Computed values

When WP (P63/mmc) is calculated with GGA-PBEsol, the volume is 14.2 Å³/atom. Measurements on WP (Pnma) find a volume of 14.39 Å³/atom (diffraction).
We ran r²SCAN on rock-salt TaC (Fm-3m) (at 5 GPa) and found that its volume is 10.9 Å³/atom. Experiment gives TaC (Fm-3m) at ambient pressure a volume of 11.04 Å³/atom (diffraction).
When NaLi2Sb (Fm-3m) is calculated with GGA-PBEsol, the volume is 19.4 Å³/atom.
We ran GGA-PBEsol on CaAl2Si2-type BaCd2As2 (P-3m1) and found that its volume is 26.7 Å³/atom.
When monteponite (CdO) is calculated with GGA-PBEsol, the volume is 13.0 Å³/atom. As measured, CdO (Fm-3m) has a volume of 12.95 Å³/atom (diffraction).
When rock-salt SrO (Fm-3m) (-0.5% biaxial strain in the (111) plane) is calculated with rigid-ion Morse (force field), the volume is 16.9 Å³/atom. Measurements on unstrained SrO (Fm-3m) find a volume of 17.19 Å³/atom (298 K, diffraction).
When NaSbF6 (Fm-3m) (+1.5% uniaxial strain along [111]) is calculated with TPSS, the volume is 18.9 Å³/atom. Measurements on unstrained NaSbF6 (Fm-3m) find a volume of 17.13 Å³/atom (diffraction).
When CaMg2As2 (P-3m1) is calculated with LDA, the volume is 22.5 Å³/atom. Measurements on it find a volume of 23.26 Å³/atom (diffraction).
We ran PET-OMAD-S (machine-learned potential) on La2BiSb (P4/mmm) and found that its volume is 35.0 Å³/atom.
We ran GGA-PBEsol on sudburyite (PdSb) (P63/mmc) (+1% biaxial strain in the (0001) plane) and found that its volume is 20.4 Å³/atom. Measurements on unstrained PdSb (P63/mmc) find a volume of 20.10 Å³/atom (diffraction).
We ran rev-vdW-DF2 on Li2PdIn (F-43m) and found that its volume is 16.3 Å³/atom.
When CSi3 (P-4m2) is calculated with PET-OMat-S (machine-learned potential), the volume is 14.9 Å³/atom.
When CsCl-type YTl (Pm-3m) is calculated with GGA-PBEsol, the volume is 25.9 Å³/atom. Measurements on YTl (Pm-3m) find a volume of 26.39 Å³/atom (diffraction).
When KO3Br (R3m) (at 3 GPa) is calculated with r²SCAN, the volume is 15.2 Å³/atom. In the lab, KO3Br (R3m) at ambient pressure shows a volume of 16.95 Å³/atom (diffraction).
When alpha-GeTe is calculated with LDA, the volume is 25.4 Å³/atom. As measured, GeTe (Fm-3m) has a volume of 27.16 Å³/atom (diffraction).
When Ti2MoRu (P4/mmm) is calculated with r²SCAN, the volume is 15.0 Å³/atom.
When Ga2AlNAs2 (I-4m2) is calculated with GGA-PBEsol, the volume is 18.4 Å³/atom.
When rock-salt BaTe (at 3 GPa) is calculated with PET-OMAD-S (machine-learned potential), the volume is 38.6 Å³/atom. Experiment gives BaTe (Fm-3m) at ambient pressure a volume of 42.62 Å³/atom (diffraction).
We ran GGA-PBEsol on C15 Rh2La (Fd-3m) and found that its volume is 18.1 Å³/atom. In the lab, it shows a volume of 18.63 Å³/atom (diffraction).
We ran PET-OMAD-S (machine-learned potential) on In2BPSb2 (I-4m2) and found that its volume is 25.4 Å³/atom.
We ran PET-MAD-S 1.6 (machine-learned potential) on orthorhombic PtSi and found that its volume is 15.2 Å³/atom. In experiments on PtSi (Pnma), the volume is 14.79 Å³/atom (diffraction).
When rock-salt KI is calculated with GGA-PBE, the volume is 46.2 Å³/atom. Measurements on it find a volume of 44.09 Å³/atom (diffraction).
When LaMg2Ge2 (P-3m1) is calculated with r²SCAN, the volume is 25.1 Å³/atom.
When Pb2SnSe2Te (I4/mmm) is calculated with PET-MAD-S 1.6 (machine-learned potential), the volume is 30.6 Å³/atom.
When TiMo2 (P-3m1) is calculated with EAM (force field), the volume is 16.3 Å³/atom.
We ran PET-MAD-S 1.6 (machine-learned potential) on fcc Ir (Fm-3m) (at 2.5 GPa) and found that its volume is 14.2 Å³/atom. Measurements on Ir (Fm-3m) at ambient pressure find a volume of 14.15 Å³/atom (diffraction).
When Y2C (R-3m) (+3% uniaxial strain along [0001]) is calculated with r²SCAN, the volume is 23.7 Å³/atom. Measurements on unstrained Y2C (R-3m) find a volume of 22.71 Å³/atom (diffraction).
We ran PET-OMat-S (machine-learned potential) on c-BAs and found that its volume is 14.0 Å³/atom. Experiment gives it a volume of 13.63 Å³/atom (diffraction).
When K2HgO2 (I4/mmm) is calculated with LDA, the volume is 19.6 Å³/atom. In experiments on it, the volume is 21.42 Å³/atom (diffraction).
When RuRh (P-3m1) is calculated with GGA-PBEsol, the volume is 13.4 Å³/atom.
When 1T-PdTe2 (-4.5% uniaxial strain along [11-20]) is calculated with r²SCAN, the volume is 24.8 Å³/atom. In experiments on unstrained PdTe2 (P-3m1), the volume is 23.90 Å³/atom (113 K, diffraction).
We ran LDA on CoOsAl2 (P4/mmm) and found that its volume is 12.2 Å³/atom.